Computed values

When BN (Cmc21) (under +1% of biaxial strain in the (11-20) plane) is calculated with PBE0@PBE, the calculated max. energy gap near E_F is 7.193 eV and the calculated energy separation between the highest filled and lowest empty states is 7.193 eV. Experimentally, unstrained BN (hexagonal (α-BN), P63/mmc) has a band gap of 6.0 eV (approximate).
We ran DFT (PBEsol) on a neutral missing Sc atom (v_Sc) in trigonal ScCuS₂ (P3m1) (supercell size: 36 atoms) and found that its calculated max. energy gap near E_F is 1.056 eV and its calculated energy separation between the highest filled and lowest empty states is 0.000 eV. Measurements on undoped ScCuS2 (P3m1) find a band gap of 1.8 eV (optical absorption).
We ran vdW-DF-C09 on a neutral missing O atom (v_O) in ZnO (supercell size: 36 atoms) and found that its calculated max. energy gap near E_F is 1.645 eV and its calculated energy separation between the highest filled and lowest empty states is 1.645 eV. Experimentally, undoped ZnO (hexagonal, P63mc) has a band gap of 3.3 eV.
We ran PBEsol+D3(BJ) on monoclinic Ga₅PAs₄ (Cm) and found that its calculated max. energy gap near E_F is 0.823 eV and its calculated energy separation between the highest filled and lowest empty states is 0.823 eV. Measurements on GaP0.2As0.8 (alloy, F-43m) find a band gap of 1.67 eV (polycrystal, 1e+17 carriers per cm³, 300 K, direct, electroreflectance).